Computed values

Mo3WS8 [P-6m2] by optB88-vdW => volume 18 Å³/atom
YScGaN3 [#107] by DFT (PBEsol) => lowest optical phonon at the zone centre (negative if imaginary) -170.8 cm⁻¹
InGa2As3 [Imm2], +4.5% uniaxial strain along [001] by DFT (PBEsol) => lowest optical phonon at the zone centre (negative if imaginary) 59.43 cm⁻¹
GdBi2O4I [#123], under 4 GPa by DFT (PBEsol) => volume 17 Å³/atom; vs measured: GdBi2O4I (P4/mmm) at ambient pressure: volume 18.45 Å³/atom (diffraction)
PdTiN2 [#194], fixed CuTiN2 cell by DFT (PBEsol) => mean distance to the nearest neighbour 2.079 Å, mean distance from the Pd site to its 6 nearest neighbours 2.185 Å
AlB3As4 [#215], (001)-plane biaxial strain: -3% by rSCAN => mean electron mass 0.31 m_e
MnGa2O4 [#227] by r2SCAN meta-GGA => largest spin moment on one atom 4.480 μB; vs measured: ordered moment 3.6 μB (spinel, for Mn, Mn2+ on tetrahedral A sites, neutron diffraction)
WPtGe [#189] by rSCAN => energy of formation 0.1 eV/atom
NiTaNbMo3 [#35] by PET-OMat-S (machine-learned potential) (remark: without LO-TO splitting) => top optical phonon 245 cm-1
marcasite-type FeSe2 [Pnnm] by DFT (PBEsol) => shear modulus (Hill average) 102.9 GPa, Young's modulus (Hill average) 247.7 GPa, Poisson's ratio (Hill average) 0.203, longitudinal speed of sound in a polycrystal 6.097 km/s, transverse speed of sound in a polycrystal 3.720 km/s
BeGa2O4 [#11], (001)-plane biaxial strain: +1.2% by r2SCAN meta-GGA => volume 11 Å³/atom
rock-salt FeO, I4/mmm symmetry prior to optimization by SCAN => net moment 2.0 μB/atom
InLiO [#123], (110)-plane biaxial strain: -1.6% by DFT-LDA => lattice constant a 2.935 Å, lattice constant c 4.352 Å, density 6.107 g/cm³, mean distance to the nearest neighbour 2.085 Å, shortest distance from Li to its first shell of neighbours 2.039 Å, longest distance from Li to its first shell of neighbours 2.110 Å
GaAlPSb [#160] by PET-OMAD-S+D3(BJ) (machine-learned potential) => lowest optical phonon at the zone centre (negative if imaginary) 64.24 cm⁻¹
Bi2SbTe3 [#156], (0001)-plane biaxial strain: +2% by PET-OMAD-S+D3(BJ) (machine-learned potential) => volume 31 Å³/atom
GaTe, sheet, +0.75% biaxial strain in its plane by PBE+D3(BJ) => lowest optical phonon at the zone centre (negative if imaginary) 41.69 cm⁻¹